DFT results

TlTi2(PO4)3 [R-3c] by r2SCAN+rVV10 => formation energy from the elements -2.69 eV atom⁻¹
Ca<sub>2</sub>SbO<sub>3</sub>(OH)<sub>3</sub> [Cm, no. 8] by r²SCAN => hydrostatic charge constant (d<sub>h</sub>) 18.0 pC/N, max. piezoelectric shear coefficient d<sub>shear</sub> 20.0 pC/N, maximum thickness-shear electromechanical coupling coefficient k² 14.9 %
ordered LiSn<sub>0.5</sub>Ge<sub>0.5</sub> [P4/mmm, no. 123] by isotropic Eliashberg theory in PBEsol => isotropic Migdal–Eliashberg critical temperature 2.3 K
Lu<sub>3</sub>In<sub>3</sub>SnTe<sub>7</sub> [R3, no. 146] by r2SCAN+rVV10 (remark: without LO-TO splitting) => highest Γ-point phonon frequency 137 cm⁻¹
ScOCl [Cmcm, no. 63] by r2SCAN+rVV10 => total magnetic moment per atom 0.00 μB/atom
K<sub>2</sub>O<sub>2</sub> [P-62m, no. 189] by r2SCAN+rVV10 => cell volume per atom 17.5 Å3/atom; vs experimental value: K2O2 (Cmce): volume = 19.10 Å³/atom (diffraction)
K2Cr2O7 [Cm] by r²SCAN => D<sub>calc</sub> 2.55 g/cc, signed distance to the hull of all other phases (positive above) 37 meV per atom, cohesive energy E<sub>c</sub> 4.59 eV atom⁻¹; vs experimental value: K2Cr2O7 (P-1): density = 2680 kg/m³ (298 K), cohesive energy = 4777.4 kJ/mol (298 K)
lithium niobate-type MgTiO<sub>3</sub> by HSE => calculated direct gap E<sub>g</sub>^dir 5.38 eV, D<sub>calc</sub> 3.94 g/cc, signed distance to the hull of all other phases (positive above) 24 meV per atom; vs experimental value: MgTiO3 (R-3): density = 3.91 g/cm³ (298 K); MgTiO3 (geikielite, R-3): band gap = 3.7 eV
Li<sub>2</sub>Ca<sub>2</sub>MgTl<sub>5</sub> [P4/mbm, no. 127] by r²SCAN => calculated energy band gap 0.00 eV
LiBeN [P2<sub>1</sub>/c, no. 14] by HSE => calculated energy band gap 3.95 eV
CPN<sub>3</sub> [R-3c, no. 167] by HSE => calculated energy band gap 1.16 eV
LaOBr3 [P21] by r2SCAN+rVV10 => formation energy from the elements -1.98 eV atom⁻¹
NaAlSiO<sub>4</sub> [I-4, no. 82] by r²SCAN => formation energy from the elements -2.95 eV atom⁻¹; vs experimental value: NaAlSiO4 (phase not stated): formation enthalpy = -2094.7 kJ/mol, or -3.1014 eV/atom (298 K)
ScNi2In [Fm-3m] by r²SCAN => energy width of the hyperbolic regime 0.00 eV, chroma in the L*a*b* color space 13, L* 76, CIELAB red–green component 0.00, b* color value (+ yellow, − blue) 13, smallest principal plasma frequency ħω_p 5.35 eV
fluorite CaF<sub>2</sub> by a learned potential, at 300 K with vibrations, on a structure that the potential relaxed and DFT didn't => volume at room temperature from a machine-learned potential including vibrational effects 13.60 Å3/atom; vs experimental value: volume = 13.50 Å³/atom (100 K, diffraction)
Cs<sub>2</sub>GeBr<sub>4</sub> [Cmcm, no. 63] by r2SCAN+rVV10 => formation energy from the elements -1.46 eV atom⁻¹
B<sub>4</sub>As<sub>2</sub>Cl<sub>4</sub> [Fdd2, no. 43] by r2SCAN+rVV10 => formation energy from the elements -0.52 eV atom⁻¹
CaPbSn [R3m, no. 160] by PBEsol, at 300 K with vibrations => finite-temperature volume V at room temperature (DFT-PBEsol, vibrations included) 32.23 Å3/atom
LaAcTe [I4/mmm, no. 139] by anisotropic Eliashberg theory in PBEsol => T<sub>c</sub> (aniso. Eliashberg) 4.2 K
BSCl [P21/c] by r2SCAN+rVV10 => formation energy from the elements -0.75 eV atom⁻¹
TmRu<sub>3</sub>B<sub>2</sub> [P6/mmm, no. 191] by r2SCAN, quasi-harmonic to first order => average linear CTE at room temperature (r2SCAN) 9.6 ppm/°C, average linear thermal expansion coefficient from 300 to 1000 K calculated with r2SCAN 10.7 ppm/°C, mode-averaged Grüneisen parameter at room temperature calculated with the r²SCAN functional 2.46, constant-volume thermal pressure coefficient at room temperature from the r2SCAN functional 6.83 MPa/K
FeOs<sub>3</sub> [P6<sub>3</sub>/mmc, no. 194] by r²SCAN => D<sub>calc</sub> 19.53 g/cc, cohesive energy E<sub>c</sub> 7.13 eV atom⁻¹, electronic density of states at the Fermi level N(E<sub>F</sub>) 0.655 per eV per atom
Al4CS4 [Cmc21] by r²SCAN => cell volume per atom 19.8 Å3/atom
LiAg7 [Fm-3m] by r²SCAN => D<sub>calc</sub> 9.28 g/cc, signed distance to the hull of all other phases (positive above) 8 meV per atom, cohesive energy E<sub>c</sub> 2.76 eV atom⁻¹, electronic density of states at the Fermi level N(E<sub>F</sub>) 0.24 per eV per atom